Simulation summary

Crystal & Space group & System & Method & Remark & Calculated band gap [eV] & experimental value \\
\hline
Cd1 Hg1 S1 Se1 & P3m1 & (0001) plane strained biaxially by +1% & PBE0 & - & 1.24 & - \\
Ba2 O6 Ti1 Zr1 & Fm-3m & under uniaxial strain of -1.5% in the [111] direction & GW (G0W0 from PBE) & - & 3.68 & unstrained Ba2 O6 Ti1 Zr1 (alloy, Pm-3m): band gap = 3.3 eV (diffuse reflectance) \\
Ag2ZnSiSe4 & I-4 & - & r2SCAN+D3(BJ) & - & 1.38 & - \\
Cr3 N7 Zr4 & C2/m & under uniaxial strain of -1% in the [100] direction & GGA-PBEsol & - & 0.00 & - \\
SiO2 (silicon dioxide) & P6422 & (11-20) plane strained biaxially by -1.2% & GGA-PBEsol & - & 5.58 & unstrained SiO2 (phase not stated): band gap = 8.6 eV (bulk) \\
Be2 S1 Se1 Te2 Zn2 & P3m1 & - & HSE06@PBE & - & 1.88 & - \\
Ge2 Se3 Sn1 & C2/m & - & PBE0@PBE & doubtful: the gap is so narrow that the bands may be crossed or inverted & 0.05 & - \\
wurtzite aluminum nitride & P63mc & +1.6% biaxial strain parallel to (10-10), zero out-of-plane strain & HSE06 & - & 5.29 & unstrained AlN (2H, P63mc): band gap = 6.2 eV (direct) \\
Ni2 Pd1 Pt1 & Cmmm & - & LAK & - & 0.00 & - \\
Al4 As3 Sb1 & Cm & (010) plane strained biaxially by +1.5% & HSE06@PBE & - & 1.50 & - \\
GaAlN2 & P3m1 & - & GW (G0W0 from PBE) & - & 4.14 & - \\
B2 table salt & - & - & r²SCAN & - & 4.76 & NaCl (Fm-3m): band gap = 9.1 eV \\
B1 cesium chloride & - & (001) plane strained biaxially by -2% & HSE06@PBE & - & 6.29 & unstrained CsCl (Pm-3m): band gap = 8.3 eV \\
orthorhombic potassium niobium oxide & - & +1.5% [100]/[010] shear strain & GGA-PBE & - & 2.17 & - \\
o-zirconium ruthenium phosphide & - & uniaxial strain ∥ [001]: +1%, transverse dimensions constant & GGA-PBEsol & - & 0.00 & unstrained ZrRuP (Pnma): band gap = 0 eV (a metal, no gap) \\
Br1 Cl3 Cu4 & P4/mmm & - & GGA-PBEsol & - & 0.00 & - \\
I6 Pb1 Rb2 Sn1 & P4/mmm & - & HSE06@PBE & - & 1.30 & - \\
Cd2 Ge1 O6 Si1 & R3 & - & GW (G0W0 from PBE) & - & 3.68 & - \\
Co4 Mo1 Ti1 & R-3m & - & r²SCAN & doubtful & 0.00 & - \\
Al1 Pt4 Ti1 & F-43m & - & GGA-PBEsol & - & 0.00 & - \\
Ta3VO10 & Pm & at 9 GPa & WC & - & 1.31 & - \\
Au1 Cu1 Ni2 Sn4 & P2/m & - & WC & - & 0.00 & - \\
SrCaTi2O6 & P4/mmm & at 8 GPa & HSE06 & - & 3.47 & - \\
Sb1 Sc1 Se2 Te1 & R3m & - & r2SCAN+D3(BJ)-ATM & - & 0.65 & - \\
Hf3 Mo2 N5 & Immm & - & GGA-PBE & - & 0.00 & - \\
H2Cd2SiO5 & Imm2 & - & HSE06@PBE & - & 3.91 & - \\
Ga1 In1 Te2 & I4/mcm & +3.6% biaxial strain parallel to (001), zero out-of-plane strain & r²SCAN & - & 0.27 & - \\
alpha-Ga4GeO8 & C2/m & at 6 GPa & HSE06@PBE & - & 4.07 & - \\
O3-LCO & - & (0001) plane strained biaxially by +1% & vdW-DF2 & - & 0.97 & - \\
Ni2 Ti1 Zr1 & Pm & - & r²SCAN & - & 0.00 & - \\
Mg1 Se2 Zn1 & P3m1 & P3m1 atomic arrangement with 25% mixed pairs & HSE06@PBE & - & 2.78 & - \\
rock-salt sodium bromide & - & +1.5% biaxial strain parallel to (111), zero out-of-plane strain & GW (G0W0 from PBE) & - & 6.37 & unstrained NaBr (Fm-3m): band gap = 7.1 eV \\